Simulation summary

formula & symmetry & system & method & atomic volume [Å³ per atom] & experiment \\
\hline
AuAg$_3$ & R$\bar{3}$m & - & PET-OMAD-S (machine-learned potential) & 16.7 & - \\
CdSnS2 & P4mm & - & rev-vdW-DF2 & 24.5 & - \\
AlCu$_2$InO$_4$ & P$\bar{3}$m1 & -0.8% (0001) biaxial strain & PBE+D3(BJ) & 11.9 & - \\
RuScAl2O6 & R3 & - & SevenNet-0 (machine-learned potential) & 9.9 & - \\
tetragonal BaO$_2$ & - & uniaxial strain ∥ [100]: +2% & DFT-PBEsol & 16.1 & unstrained BaO2 (I4/mmm): volume = 16.33 Å³/atom (diffraction) \\
Au$_2$CuSn & P2$_1$/m & - & DFT-PBE & 18.5 & - \\
beta-Si3N4 & P63/m & -0.8% biaxial strain in the (0001) plane & MACE-MPA-0 (machine-learned potential) & 10.5 & unstrained Si3N4 (P63/m): volume = 10.40 Å³/atom (295 K, diffraction) \\
HfCoNiSi$_2$ & I$\bar{4}$m2 & -0.8% (001) biaxial strain & DFT (r2SCAN) & 13.0 & - \\